The (001) surface of Er2HfS5 (#12) was studied in r²SCAN+rVV10, where its E_surf equals 0.54 J/m2.

Within r²SCAN, BiAuO3 (#57) is found to have an average volume per atom of 14.8 Å³/atom.

In the lab, Pr2MoB2O9 (P-1) shows a volume of 12.74 Å³/atom (291 K, diffraction). Within HSE, Pr2MoB2O9 (#2) is found to have an average volume per atom of 13.0 Å³/atom.

Within GGA-PBEsol, vanadium disilicide (#139) is found to have a magnetic moment per atom of 0.00 μ_B/atom.

CaPb4Se5 (#87) was studied in r²SCAN+rVV10, where its D_calc equals 7.38 g/cm3, its decomposition energy (negative if stable) equals 9 meV per atom and its E_coh per atom equals 3.81 eV per atom.

Within the Boltzmann equation for a metal (r²SCAN, scaled by Ziman's formula, with PBEsol's spin-orbit correction), CsAu2Zn (R-3m) (spin-orbit: if heavy) is found to have a ρ_ph(77 K) from Ziman's formula (r2SCAN, with any SOC correction) of 5.97 micro-ohm cm.

PbLaBi3Nb2O11Te (#4) was studied in r²SCAN, where its decomposition energy (negative if stable) equals 35 meV per atom.

Within HSE, K2CdSiSe4 (Pca21) is found to have a theoretical minimum direct energy gap of 3.02 eV.